Simulation summary

## Na2Li2SrP2 (R-3m)
SG4 results
cell volume per atom: 20.5 Å3/atom

## rock-salt GaAs (Fm-3m)
r²SCAN+rVV10 results
cell volume per atom: 18.7 Å3/atom
measured: GaAs (F-43m): volume 22.59 Å³/atom (diffraction)

## Cd2OSe (P-4m2, No. 115)
PET-OMat-S (machine-learned potential) results
cell volume per atom: 22.6 Å3/atom

## AlHf4 (I4/m, No. 87)
DFT (r2SCAN) results
cell volume per atom: 20.9 Å3/atom

## MnRu (R-3m, No. 166)
r²SCAN+rVV10 results
remark: not the ground state; doubtful
cell volume per atom: 12.1 Å3/atom

## wurtzite GaN (P6_3mc, No. 186)
PET-OMat-S (machine-learned potential) results
cell volume per atom: 11.8 Å3/atom
measured: volume 11.52 Å³/atom (diffraction)

## B4Mo (P6_3/mmc, No. 194)
DFT (LDA) results
cell volume per atom: 8.0 Å3/atom

## As2CdP2Zn (P1, No. 1)
GAM results
cell volume per atom: 23.7 Å3/atom

## La4Cu2O (I4/mmm)
DFT (PBEsol) results
cell volume per atom: 24.5 Å3/atom

## SnPbGe3Si3 (Pm)
DFT (PBEsol) results
cell volume per atom: 24.8 Å3/atom

## hexagonal Si2W (P6_222, No. 180), uniaxial [11-20] strain of +1.6%
DFT (r2SCAN) results
cell volume per atom: 13.5 Å3/atom
measured: unstrained Si2W (I4/mmm): volume 13.48 Å³/atom (diffraction)

## In7PbSn (P312, No. 149)
DFT (r2SCAN) results
cell volume per atom: 27.0 Å3/atom

## Ni2Si2Ta (I4/mmm, No. 139)
hybrid DFT (HSE06) results
cell volume per atom: 12.6 Å3/atom

## Ga4AlAs3Sb2 (R3m), +2.4% biaxial strain in the (10-10) plane
GAM results
cell volume per atom: 28.3 Å3/atom

## MoS4Zr (Pmmn, No. 59), uniaxial [100] strain of +1.2%
HSE06+D3(BJ) results
cell volume per atom: 18.8 Å3/atom

## As2Cd (Pna2_1, No. 33)
DFT (r2SCAN) results
cell volume per atom: 27.5 Å3/atom

## IIn (Cmcm, No. 63)
PET-OMat-S (machine-learned potential) results
cell volume per atom: 39.1 Å3/atom
measured: volume 37.35 Å³/atom (diffraction)

## InGa4P2Sb3 (R3m)
hybrid DFT (HSE06) results
cell volume per atom: 26.5 Å3/atom

## C2SiTi (P3m1, No. 156), at a pressure of 3 GPa
PET-OMAD-S (machine-learned potential) results
cell volume per atom: 11.4 Å3/atom

## SiTe (Cmc2_1, No. 36)
rev-vdW-DF2 results
cell volume per atom: 28.3 Å3/atom

## CuIr2Rh (P4mm, No. 99)
DFT (PBEsol) results
cell volume per atom: 13.3 Å3/atom

## Sc6Co4NiPd (I4/mmm)
HSE12 results
cell volume per atom: 16.9 Å3/atom

## In3O6Y (R3, No. 146)
SevenNet-0 (machine-learned potential) results
cell volume per atom: 13.7 Å3/atom

## wurtzite BeO (P6_3mc, No. 186)
PET-OMAD-S (machine-learned potential) results
cell volume per atom: 6.9 Å3/atom
measured: volume 6.90 Å³/atom (diffraction)